compound	space group	case	method	remark	result	experiment
C₅₂H₆₂Si₂	P1̄, no. 2	under an applied pressure of 1.5 GPa	MACE-MPA-0+D3(BJ) (machine-learned potential)	without LO-TO splitting	top zone-centre optical mode 3135 cm⁻¹	-
GaIn₃P₂Sb₂	Pm, no. 6	-	LAK	-	DOS near EF (about ±0.2 eV) 0.052 states/eV per atom	-
Ge₂Te₅	C2/m, no. 12	[100], [010] shear strain component = +3.6%	SCAN	-	calculated Eg (direct) 0.377 eV	-
quaternary Heusler CrFeCoGe	F-43m	+1.6% biaxial strain in the (001) plane	LDA	-	DOS near EF (about ±0.2 eV) 0.793 states/eV per atom; mean Fermi velocity ⟨vF⟩ 1.316 10⁵ m/s; electron spin polarization in an energy window around EF 95.89 %; maximum site-projected spin moment 1.579 μB; E_MAE (easy axis > 0) -0.036 meV atom⁻¹; volumetric magnetocrystalline anisotropy Kmc (positive for easy axis, negative for easy plane) -0.521 MJ/m³	-
aluminum gallium telluride AlGaTe₂	Cm, no. 8	(001) plane strained biaxially by +3%	HSE06+D3	-	calculated Eg 1.12 eV	-
Sc₅P₄Se	Immm, no. 71	-	SevenNet-l3i5 (machine-learned potential)	-	V/N 19.2 Å^3/atom	-
C₂₂H₁₅I₂O₆P	P1, no. 1	-	MGGAC	-	calculated Eg (direct) 3.354 eV	-
TiSi₃O₈	P2/m, no. 10	(001) plane strained biaxially by +1%	SevenNet-0 (machine-learned potential)	-	E_strained − E_unstrained 2.549 meV atom⁻¹; mean in-plane stress σ∥ (positive = tensile) 4.695 GPa	-
iron palladium manganese nitride FePdMn₂N	P4/mmm, no. 123	-	PET-OMat-S (machine-learned potential)	-	E_f -0.26 eV/atom	-
intermetallic Ru₂IrCo₃Ni₂	Pmmm, no. 47	(001) plane strained biaxially by -1.5%	PET-OMat-S (machine-learned potential)	-	E_strained − E_unstrained 5.770 meV atom⁻¹; mean in-plane stress σ∥ (positive = tensile) -5.216 GPa	-
yttrium iron germanide YFeGe	P4/nmm, no. 129	-	PBEsol+DMFT	-	largest persistent d-electron local moment in the paramagnet 0.459 μB; largest instantaneous d-shell magnetic moment 1.795 μB; quasiparticle mass enhancement 1.403	-
CuInSn2O6	R3	-3% uniaxial strain along [0001]	LDA	-	DOS near EF (about ±0.2 eV) 0.738 states/eV per atom	-
AlGeTe₃	P2₁/m, no. 11	using the InGeTe₃ cell parameters	PBEsol	-	mean distance to the closest neighbouring atom 2.721 angstrom; mean Al-site bond distance (CN = 4) 2.688 angstrom	-
Sr4AuAg3	Pmm2	-	HSE06	-	DOS near EF (about ±0.2 eV) 0.450 states/eV per atom	-
zinc vanadium oxide Zn₃V₂O₈	R3̄m, no. 166	(0001) plane strained biaxially by -2%	RS-DDH	-	calculated Eg 5.06 eV	unstrained Zn3V2O8 (Cmce): band gap 2.96 eV (powder, UV-vis absorption edge with integrating sphere)
BaNbAs2	P63/mmc	-	HSE06	-	DOS near EF (about ±0.2 eV) 0.487 states/eV per atom	-
Ga7AlAs2Sb6	Pm	-	PET-MAD-S 1.6 (machine-learned potential)	-	V/N 27.4 Å^3/atom	-
niobium aluminum nitride NbAlN	P4/nmm, no. 129	-	BEEF-vdW	-	E_f -0.53 eV/atom	-
calcium nickel oxide CaNi₄O₈	R3̄m, no. 166	-	r2SCAN	-	maximum site-projected spin moment 1.647 μB	-
intermetallic Ti₄PtGa	I422, no. 97	-	PBEsol	-	V/N 16.2 Å^3/atom	-
C2H6Mg	P21/c	-	rVV10	-	V/N 8.5 Å^3/atom	-
Cu₂SrGeO₄	I4̄2m, no. 121	-	TM	-	V/N 12.5 Å^3/atom	-
Zn₃Be₂SSe₄	I4̄m2, no. 119	-	PET-MAD-S 1.6 (machine-learned potential)	without LO-TO splitting	top zone-centre optical mode 546 cm⁻¹	-
strontium molybdenum iron phosphide SrMoFeP₂	I4̄m2, no. 119	parallel (FM) spin order	mBEEF	-	DOS near EF (about ±0.4 eV) 0.470 states/eV per atom; electron spin polarization in an energy window around EF -24.51 %; maximum site-projected spin moment 2.294 μB	-
cesium silver zirconium selenide Cs₂Ag₂ZrSe₄	C222, no. 21	-	PBEsol	-	Debye characteristic temperature from elastic data 172.2 K	-
intermetallic W₂CoIr	Pmma, no. 51	-	PBEsol	-	DOS near EF (about ±0.4 eV) 0.785 states/eV per atom	-
PtMo₃S₇Te	Pm, no. 6	-	optPBE-vdW	-	DOS near EF (about ±0.4 eV) 0.167 states/eV per atom	-
C18H12N4	P-1	-1.5% biaxial strain in the (001) plane	r2SCAN+D3(BJ)	doubtful	harmonic mean of the directional hole effective masses 0.721 mₑ	-
C₈H₂₆Al₂N₄	P1̄, no. 2	-	HSE06+D3	-	calculated Eg 5.00 eV	-
intermetallic PtLi₇	Fm3̄m, no. 225	-	r2SCAN	-	DOS near EF (about ±0.2 eV) 0.322 states/eV per atom	-
GaAlSb2	P63mc	-	rev-vdW-DF2	-	E_f 0.06 eV/atom	-
hexagonal NbB₂	-	-	rSCAN	doubtful: it includes the strain energy of another functional's geometry	E_f -0.78 eV/atom	formation enthalpy -181 kJ/mol (298 K, direct synthesis calorimetry)